Calculated properties

Z phase (NbCrN), -1% strain applied along the [001] axis; MACE-MPA-0 (machine-learned potential); lowest optical phonon frequency at Γ (imaginary shown as negative): 115.5 cm-1
CdI2-type tin diselenide; r²SCAN+D3(BJ); lowest optical phonon frequency at Γ (imaginary shown as negative): 122.7 cm-1; in-plane (⊥ c) lattice thermal conductivity at 300 K: 9.753 W/(m·K) [lab value: thermal conductivity = 6.9 W/(m K) (single crystal, in the basal plane, 300 K, laser flash)]
full-Heusler MnCo2Ge, -4.5% (001) biaxial strain, out-of-plane dimension fixed; HSE06 hybrid DFT; lowest optical phonon frequency at Γ (imaginary shown as negative): 241.2 cm-1
Mg3SiO in Pm-3m, no. 221; GGA-PBEsol; lowest optical phonon frequency at Γ (imaginary shown as negative): 170.9 cm-1
Pb3SnSeTe3 in P4/mmm, +1% biaxial strain in the (001) plane; PET-OMat-S (machine-learned potential); lowest optical phonon frequency at Γ (imaginary shown as negative): -52.61 cm-1
B19 TiPt in Pmma, -1% biaxial strain in the (001) plane; MACE-MPA-0 (machine-learned potential); lowest optical phonon frequency at Γ (imaginary shown as negative): 65.35 cm-1
Pd2Ag2Al in I4/mmm, +3% shear strain between [100] and [001]; GGA-PBEsol; lowest optical phonon frequency at Γ (imaginary shown as negative): 83.74 cm-1
Ti4RhCu3 in P4mm; HSE06 hybrid DFT; lowest optical phonon frequency at Γ (imaginary shown as negative): 77.03 cm-1
Sc2SnN in Immm; PET-OMAD-S (machine-learned potential) (remark: doubtful: it relaxed to a cell whose proportions differ from the given one's by over 8%); lowest optical phonon frequency at Γ (imaginary shown as negative): -48.28 cm-1
Li2RhO2F in P-3m1, no. 164; GGA-PBEsol; lowest optical phonon frequency at Γ (imaginary shown as negative): 112.2 cm-1; orientationally averaged electronic relative permittivity εr,∞: 5.264; static refractive index n(0) averaged over directions: 2.294
CuGePSe in R3m, no. 160, cell parameters taken from CuGePS; GGA-PBEsol; lowest optical phonon frequency at Γ (imaginary shown as negative): 44.84 cm-1
Li5CuO2Te in P4/mmm; PET-MAD-S 1.6 (machine-learned potential); lowest optical phonon frequency at Γ (imaginary shown as negative): -57.42 cm-1
CsAlTe2 in I4/mcm; r2SCAN meta-GGA; lowest optical phonon frequency at Γ (imaginary shown as negative): 40.45 cm-1; average κL at 300 K: 1.517 W/(m·K); in-plane (⊥ c) lattice thermal conductivity at 300 K: 0.649 W/(m·K); c-axis lattice thermal conductivity at 300 K: 3.252 W/(m·K); average κL at 300 K (isotopically pure): 1.528 W/(m·K)
KAgZn3O4 in Cm, no. 8, +2.4% (010) biaxial strain, out-of-plane dimension fixed; GGA-PBEsol; lowest optical phonon frequency at Γ (imaginary shown as negative): -73.00 cm-1
InGa2AlSb4 in I-42m, no. 121; rVV10; lowest optical phonon frequency at Γ (imaginary shown as negative): 45.50 cm-1
ZnAl2GeO6 in P-3m1, no. 164; BEEF-vdW; lowest optical phonon frequency at Γ (imaginary shown as negative): 31.40 cm-1
Al6PAs3Sb2 in P3m1; GGA-PBEsol; lowest optical phonon frequency at Γ (imaginary shown as negative): 35.77 cm-1; average κL at 300 K: 24.14 W/(m·K); in-plane (⊥ c) lattice thermal conductivity at 300 K: 29.14 W/(m·K); average κL at 300 K (isotopically pure): 24.38 W/(m·K)
AlCu in P6/mmm, no. 191, -1.2% strain applied along the [1-100] axis; EAM (force field); lowest optical phonon frequency at Γ (imaginary shown as negative): 102.9 cm-1
MgTiAu4 in Cmmm; HSE06 hybrid DFT; lowest optical phonon frequency at Γ (imaginary shown as negative): 34.20 cm-1
hcp gold, +1% strain applied along the [11-20] axis; SevenNet-0 (machine-learned potential); lowest optical phonon frequency at Γ (imaginary shown as negative): 34.94 cm-1
Cs2Cd2SSe2 in C2/m, no. 12; DFT-LDA; lowest optical phonon frequency at Γ (imaginary shown as negative): 22.43 cm-1
Ag2GaBS4 in I-4, no. 82; PET-OMat-S (machine-learned potential); lowest optical phonon frequency at Γ (imaginary shown as negative): 34.57 cm-1; average κL at 300 K: 0.985 W/(m·K); in-plane (⊥ c) lattice thermal conductivity at 300 K: 1.036 W/(m·K); c-axis lattice thermal conductivity at 300 K: 0.884 W/(m·K); average κL at 300 K (isotopically pure): 0.992 W/(m·K)
As2Se3 in C2/m, -3% uniaxial strain along [100]; r²SCAN+D3(BJ); lowest optical phonon frequency at Γ (imaginary shown as negative): 46.25 cm-1
ZrMoS3Te in P3m1, no. 156; r²SCAN+rVV10; lowest optical phonon frequency at Γ (imaginary shown as negative): 24.33 cm-1